[r2SCAN] Th2VN3 (Immm): bulk modulus B0 = 199 GPa
[r2SCAN] hexagonal Mn₂Ge (P6₃/mmc, #194): bulk modulus B0 = 87 GPa
[HSE06] Li2ZrWN4 (Pc): calculated band gap = 2.7 eV
[linear response in r2SCAN] trigonal YSc₂Se₃ (P-3m1, #164): electron-phonon mass enhancement parameter λ = 1.18
[r2SCAN+rVV10] (520) orthorhombic Zn₄Sb₂Te₃ surface (P222₁, #17): surface formation energy = 0.5 J/m^2
[r2SCAN+U] Sr2CuTaO6 (I4/m): formation enthalpy = -2.7 eV atom⁻¹
[r2SCAN+rVV10] Cu2SeS (P-4m2): current spin polarization P (majority minus minority) = 0.00 %, √⟨v_F²⟩ = 4.92 10⁵ m/s, smallest principal plasma frequency = 4.67 eV, bulk resistivity times mean free path, ρ0λ = 9.6 10⁻¹⁶ Ω m², resistivity × electron MFP, best axis = 8.8 10⁻¹⁶ Ω m², resistivity scaling figure of merit ρ0 × λ (worst axis) = 11.9 10⁻¹⁶ Ω m²
[r2SCAN] Co2Al5 (P63/mmc): mean atomic volume = 13 A^3/atom [measured: volume = 13.67 Å³/atom (diffraction)]
[r2SCAN+rVV10] NaSi2N3 (Cmc21): total magnetic moment per atom = 0.0 μB/atom
[Boltzmann equation in r2SCAN+rVV10] BeGaBSe4 (I-4), temperature: 300: direction-averaged lattice thermal conductivity κL at 300 K from dispersion-corrected r2SCAN = 15.7 W/(m·K), lowest directional κL at 300 K (r2SCAN, phonon BTE) = 13.61 W/(m·K), κph anisotropy ratio (max/min, 300 K, r2SCAN-BTE) = 1.47, r2SCAN BTE mode-averaged phonon linewidth normalized by frequency at 300 K = 0.49 %, coherence fraction κC/(κP + κC) at 300 K from r2SCAN BTE calculations = 0.34 %
[r2SCAN] cubic Cs₂InSbCl₆ (Fm-3m, #225): ¹²¹Sb Mössbauer quadrupole coupling = 0.00 mm/s
[Boltzmann equation in PET-MAD, on a structure that the potential relaxed and DFT didn't] orthorhombic Be₂V₂O₇ (Pmn2₁, #31), temperature: 300: coherence fraction κC/κL at 300 K (MLIP, BTE) = 5.24 %, fraction of the scattering of heat-carrying phonons arising from four-phonon (4ph) processes at 300 K in a Boltzmann transport calculation with a machine learning interatomic potential (MLIP) = 17.7 %, phonon mean free path at 50% cumulative lattice thermal conductivity at 300 K (BTE, machine-learning potential) = 37.9 nm, lattice thermal conductivity along the a axis at 300 K from the Boltzmann transport equation with a machine learning interatomic potential = 3.99 W/(m·K), κph,b (300 K, MLIP + BTE) = 5.67 W/(m·K), c-axis lattice thermal conductivity at 300 K from the Boltzmann transport equation with a machine-learned potential = 6.22 W/(m·K)
[r2SCAN] rhombohedral CsTe₂O₆ (R-3m, #166): static dielectric constant ε0 = 22
[r2SCAN+U] cubic NiO, temperature: 300, grain: 20 (remark: without scattering by spins): maximum directional κL at 300 K from the r2SCAN+U phonon Boltzmann transport equation = 42.03 W/(m·K), orientation-averaged κph at 300 K with all elements monoisotopic (Boltzmann transport, r2SCAN with a Hubbard U correction) = 43.71 W/(m·K), r2SCAN+U phonon thermal conductivity in the a direction at 300 K from Boltzmann transport theory = 42.03 W/(m·K), κ_lat,b (300 K, BTE, r²SCAN+U) = 42.03 W/(m·K), κL along c at 300 K (r2SCAN+U, phonon BTE) = 42.03 W/(m·K) [measured: thermal conductivity = 30 W/(m K) (300 K)]
[HSE06] orthorhombic KBaBiUO₇ (Imma, #74): formation enthalpy = -2.3 eV atom⁻¹
[Meep, on r2SCAN] CaC2-type LaC₂: wire-grid extinction ratio (ER) at λ = 193 nm = 33.2 dB, wire-grid transmittance T at λ = 193 nm = 29 %
[r2SCAN's bands fitted to HSE06's (with spin-orbit coupling)] trigonal Pb₃Te₂Se (P-3m1, #164), temperature: 900, bands: hse06, carriers: electrons, doping: 19: bandgap of the input band structure (HSE06 with SOC) = 0.18 eV
[r2SCAN] orthorhombic CaIrO₃ (Cmcm, #63): modulus of rigidity (G) = 83 GPa, E-modulus = 215 GPa
[derived from displacements and Berry phases for the dielectric response (r2SCAN+U)] tetragonal NiNb₂O₆ (P4₂/n, #86): average polar-mode frequency ⟨ω⟩ = 230 cm^-1
[r2SCAN] orthorhombic MgGeN₂: κL along a at 300 K (BTE, r2SCAN) = 62.58 W/(m·K), lattice contribution to the thermal conductivity along b at 300 K (Boltzmann transport, r2SCAN meta-GGA) = 66.05 W/(m·K), κL,c(300 K) from DFT (r2SCAN) + phonon BTE = 67.57 W/(m·K), phonon mean free path at which the normalized cumulative κL reaches 0.5 (BTE with r2SCAN, T = 300 K) = 279.9 nm, mean κ_lat at 300 K with no phonon–isotope scattering (r2SCAN phonon BTE) = 72.27 W/(m·K), r2SCAN BTE 4ph share of heat-carrying phonon scattering at T = 300 K = 1.9 %
[r2SCAN] Ca4CrV3O12 (P-1): volumetric mass density = 4.36 g cm⁻³, ΔE vs. competing phases = 16 meV/atom, cohesion energy = 5.97 eV atom⁻¹, DOS(EF) = 0.17 per eV per atom
[r2SCAN+rVV10] orthorhombic Au₂PbP₂ (Cmcm, #63): ħω_p (max) = 5.52 eV, plasma frequency ratio (largest/intermediate) = 1.1
[r2SCAN+rVV10] Ge3Te4 (R-3m): mean atomic volume = 27 A^3/atom
[r2SCAN+rVV10] orthorhombic Cs₂HgCl₄ (P2₁2₁2, #18): modulus of rigidity (G) = 6 GPa, E-modulus = 14 GPa